Simulation summary

CsNa2Au3 [P4/mmm]
functional: rSCAN
average DOS within approximately ±0.2 eV of the Fermi level: 0.194 states/eV per atom

PtCo3Al4 [P4/mmm]
functional: DFT-HSE06
formation energy per atom: -0.60 eV/atom

VAgZn2 [P4/mmm], on the lattice of VAgAl2
functional: DFT-PBEsol
ρph(300 K) in the ab plane: 22.68 μΩ-cm
ρph(300 K) along c: 29.93 μΩ-cm
electron-phonon mass enhancement parameter λ: 0.454
electron mean free path (EMFP) at 300 K: 5.237 nm

FeNi4Ge3 [P4/mmm]
functional: PET-OMat-S (machine-learned potential)
wavenumber of the lowest-lying optical phonon at the Brillouin zone centre (negative if imaginary): 36.18 cm-1

GeSiO4 [Cmmm], +4.5% shear strain between [001] and [100]
functional: DFT-r2SCAN
energy difference ΔE with respect to the unstrained lattice: 12.58 meV per atom
shear stress σs: 10.46 GPa

Nb2Mn3Si [R-3m]
functional: r2SCAN+rVV10
magnetic moment per atom: 0.67 μB/atom

RbKAgP [P21/m]
functional: N12
electron band mass: 0.40 m_e

cadmium cyanamide [R-3m], +3% biaxial strain in the (11-20) plane
functional: DFT-HSE06
calculated E_gap: 3.30 eV

brookite titanium dioxide [Pbca], +1.6% uniaxial strain along [001], other dimensions held
functional: DFT-r2SCAN
static εr: 68.4
measured: unstrained TiO2 (brookite, Pbca): static permittivity = 78 (mean over directions)

Fe2P-type Pd2Ge
functional: DFT-r2SCAN
ρph(300 K) in the ab plane: 18.10 μΩ-cm
ρph(300 K) along c: 14.03 μΩ-cm
electron-phonon mass enhancement parameter λ: 0.310
electron mean free path (EMFP) at 300 K: 10.86 nm

alpha-tin [Fd-3m], +1% biaxial strain in the (110) plane
functional: GFN1-xTB (tight binding)
average volume per atom: 34.8 A^3/atom
measured: unstrained Sn (Fd-3m): volume = 34.19 Å³/atom (diffraction)

barium zinc oxysulfide [P6_3mc]
functional: DSH
calculated lowest direct bandgap: 4.372 eV

Fe3Al2Pb [P-6m2]
functional: RPA@PBEsol
remark: doubtful: it includes the strain energy of another functional's geometry
formation energy per atom: -0.01 eV/atom

Ca2InGaN2 [P4mm]
functional: DFT-HSE06
remark: without LO-TO splitting
highest phonon wavenumber at q = 0 (without LO–TO splitting): 722 cm-1

Bi2Si2O7 [C2/m]
functional: DFT-r2SCAN
length of lattice vector a: 7.094 angstrom
lattice parameter b: 9.268 angstrom
unit-cell parameter c: 4.714 angstrom
volumetric mass density: 6.377 g/cm^3
avg. NN distance rNN: 1.750 angstrom
∠(a, c) of the conventional cell: 99.98 deg

Li3AgCl4 [R3m]
functional: PET-OMat-S (machine-learned potential)
remark: without LO-TO splitting
highest phonon wavenumber at q = 0 (without LO–TO splitting): 400 cm-1

Ni2AuGa [P4/mmm]
functional: DFT (LDA)
remark: doubtful: the average over energy may be far from the value at the Fermi level itself, and can even change the other way
average DOS within approximately ±0.2 eV of the Fermi level: 0.439 states/eV per atom

AuInSn [P4_2/mmc]
functional: DFT (LDA)
remark: without LO-TO splitting
highest phonon wavenumber at q = 0 (without LO–TO splitting): 161 cm-1

Zn2AsN3 [Cmc2_1]
functional: DFT-PBEsol
static εr: 11.4

ScAl2B2N5 [Imm2], on the lattice of GaAl2B2N5
functional: DFT-PBEsol
wavenumber of the lowest-lying optical phonon at the Brillouin zone centre (negative if imaginary): 133.6 cm-1

pyrochlore Lu2V2O7 [Fd-3m], at 3 GPa
functional: DFT-PBEsol
average volume per atom: 10.7 A^3/atom

Nb2PtS4Se2 [P3m1]
functional: rev-vdW-DF2
formation energy per atom: -0.86 eV/atom

ZrTaC2 [P4mm]
functional: MS2
remark: doubtful: it includes the strain energy of another functional's geometry
formation energy per atom: -0.76 eV/atom

MgCd3Hg2Se2Te4 [P1]
functional: DFT-r2SCAN
electron band mass: 0.08 m_e

TiTa2Al4 [I4/mmm]
functional: DFT-r2SCAN
calculated E_gap: 0.00 eV

HgAl2 [Fm-3m], on the lattice of AuAl2
functional: DFT-HSE06
remark: without LO-TO splitting
highest phonon wavenumber at q = 0 (without LO–TO splitting): 285 cm-1

BaSF [C2/m]
functional: PET-MAD-S 1.6 (machine-learned potential)
remark: without LO-TO splitting
highest phonon wavenumber at q = 0 (without LO–TO splitting): 484 cm-1

Ba2CdIn [Immm]
functional: DFT-PBEsol
length of lattice vector a: 5.878 angstrom
lattice parameter b: 5.881 angstrom
unit-cell parameter c: 8.331 angstrom
volumetric mass density: 5.788 g/cm^3
avg. NN distance rNN: 3.602 angstrom
average nearest-neighbor distance around Cd (CN = 8): 3.603 angstrom

Na2RuBr6 [R-3]
functional: r2SCAN+rVV10
formation energy per atom: -1.18 eV/atom

ilmenite-type zinc metagermanate
functional: HSEsol
calculated lowest direct bandgap: 4.507 eV

MgHgS2 [C2/m]
functional: SG4
wavenumber of the lowest-lying optical phonon at the Brillouin zone centre (negative if imaginary): 21.78 cm-1
orientationally averaged electronic relative permittivity εr,∞: 6.874
mean long-wavelength refractive index: 2.622

Pb5Se4Te [R-3m], +1% biaxial strain in the (0001) plane
functional: DFT-HSE06
average volume per atom: 30.7 A^3/atom